First-principles data

With PBEsol, we obtain for Cd substituting for Ag in SrPd4Ag (F-43m) (12.5% Cd) a density of states within about 0.4 eV of the Fermi level of 0.614 states/eV per atom.
Calculations on the tetragonal MnBaP(100) surface (No. 129) (thickness t = 5.7 Å) with HSE03 yield a calculated band gap of 0.00 eV.
With r2SCAN+rVV10, we obtain for orthorhombic FeVTa (No. 74) a volume of 13.5 Å³/atom.
With HSE06, we obtain for orthorhombic Sn3GeTe4 (No. 38) a density of states within about 0.4 eV of the Fermi level of 0.185 states/eV per atom.
Calculations on a neutral vacant Zn site (Va_Zn) (site 3 of 5) in tetragonal GaZn7La2 (No. 115) (supercell of 30 atoms) with r2SCAN+SOC yield a density of states within about 0.4 eV of the Fermi level of 0.540 states/eV per atom.
Calculations on orthorhombic CoPTe (No. 29) with SevenNet-0 (machine-learned potential) yield a shear modulus (Hill average) of 40.03 GPa, a Young's modulus (Hill average) of 105.9 GPa, a Poisson's ratio (Hill average) of 0.322, a longitudinal speed of sound in a polycrystal of 4.569 km/s, a transverse speed of sound in a polycrystal of 2.339 km/s and an elastic Debye temperature of 306.7 K.
Calculations on the tetragonal CuIrRu(110) surface (No. 129) (thickness t = 7.6 Å) with HSE06 yield a work function of 4.98 eV.
Experimentally, bulk Nb2BaO6 (C2221) has a band gap of 3.84 eV (powder, diffuse reflectance). With HSEsol, we obtain for the orthorhombic Nb2BaO6(100) surface (No. 55) (thickness t = 9.1 Å) a calculated band gap of 3.72 eV.